Calculated properties

When monoclinic Ga5As4Sb (No. 8) (uniaxial [010] strain of +3%) is calculated with PBEsol, the mean atomic volume is 24.1 Å³ per atom.
We ran GFN1-xTB (tight binding) on rhombohedral tungsten disulphide and found that its mean atomic volume is 16.9 Å³ per atom. Measurements on WS2 (R3m) find a volume of 17.74 Å³/atom (diffraction).